DFT-r2SCAN run on Sr₂TaNb₄O₉ (space group P4/mmm, No. 123) finished: V/N = 13.0 Å³/atom
DFT-HSE06 run on Ra₅Ta₄O₁₅ (space group P3̄m1, No. 164) finished: V/N = 15.0 Å³/atom
DFT-r2SCAN run on SnSe₂ (space group Fdd2, No. 43) finished: V/N = 36.0 Å³/atom; vs lab value: SnSe2 (P-3m1): volume 25.73 Å³/atom (diffraction)
HSE06+D3 run on K₃CaHP₂O₈ (space group C2/m, No. 12) finished: V/N = 13.5 Å³/atom
vdW-DF-cx run on Bi2OTe2 (space group P4/nmm) finished: V/N = 27.8 Å³/atom
DFT-r2SCAN run on MgZnSe2 (space group P-4m2) finished: V/N = 24.4 Å³/atom
DFT-r2SCAN run on Pt₂ZrIn (space group Fm3̄m, No. 225) finished: V/N = 18.1 Å³/atom
DFT-r2SCAN run on TaV₂C (space group P6₃/mmc, No. 194) finished: V/N = 12.7 Å³/atom
r2SCAN+U run on NaFeW₂O₈ (space group P2/c, No. 13) finished: V/N = 11.8 Å³/atom
DFT-r2SCAN run on epsilon-Hf₃N₂ finished: V/N = 13.9 Å³/atom
DFT-r2SCAN run on Fe₃Ni₁₂Rh (space group P4/mmm, No. 123) finished: V/N = 11.0 Å³/atom
r2SCAN+rVV10 run on Nb₆GaSn (space group Pm3̄, No. 200) finished: V/N = 17.8 Å³/atom
r2SCAN+rVV10 run on Ge₃TeSe₂ (space group P3m1, No. 156) finished: V/N = 24.2 Å³/atom
DFT-r2SCAN run on HfPd₂ (space group I4/mmm, No. 139) finished: V/N = 16.8 Å³/atom
rev-vdW-DF2 run on BiScS₃ (space group R3c, No. 161) finished: V/N = 23.7 Å³/atom
r2SCAN+rVV10 run on Cu₂HgSiS₄ (space group Pmn2₁, No. 31) finished: V/N = 19.0 Å³/atom
r2SCAN+rVV10 run on Cs₂W₃O₉(TeO₃) (space group P6₃, No. 173) finished: V/N = 15.8 Å³/atom; vs lab value: volume 16.03 Å³/atom (296 K, diffraction)
optB86b-vdW run on Bi₂As₂S₃ (space group R3̄m, No. 166) finished: V/N = 24.6 Å³/atom
r2SCAN+rVV10 run on In₂SnSe₄ (space group Pnma, No. 62) finished: V/N = 25.2 Å³/atom
DFT-PBEsol run on InGa₂AlO₆ (space group Pna2₁, No. 33) finished: V/N = 10.8 Å³/atom
r2SCAN+U run on Ni₂V₄O₉ (space group Cc, No. 9) finished: V/N = 9.9 Å³/atom
DFT-HSE06 run on Sb₂SiO₅ (space group C2/c, No. 15) finished: V/N = 14.2 Å³/atom
DFT-HSE06 run on Li₄Sn₃O₈ (space group R3̄m, No. 166) finished: V/N = 10.8 Å³/atom
DFT-r2SCAN run on Hf5Bi4 (space group P63/mcm) finished: V/N = 23.4 Å³/atom
DFT-r2SCAN run on Ti2In2N (space group P-3m1) finished: V/N = 16.4 Å³/atom
rev-vdW-DF2 run on Mg₂Ga₂SeS₄ (space group P3̄m1, No. 164) finished: V/N = 20.9 Å³/atom
DFT-HSE06 run on Zn₃Ga₂Se₆ (space group Cm, No. 8) finished: V/N = 24.3 Å³/atom
optB86b-vdW run on Ti5CN4 (space group R-3m) finished: V/N = 9.6 Å³/atom
DFT-r2SCAN run on AcAu3 (space group P63/mmc) finished: V/N = 24.3 Å³/atom
DFT-r2SCAN run on Pd₂BiTe (space group P6̄m2, No. 187) finished: V/N = 22.2 Å³/atom
DFT-r2SCAN run on Ba3MoO6 (space group R-3) finished: V/N = 18.4 Å³/atom
DFT-HSE06 run on double perovskite Ba₂SmSbO₆ finished: V/N = 15.5 Å³/atom; vs lab value: volume 15.37 Å³/atom (diffraction)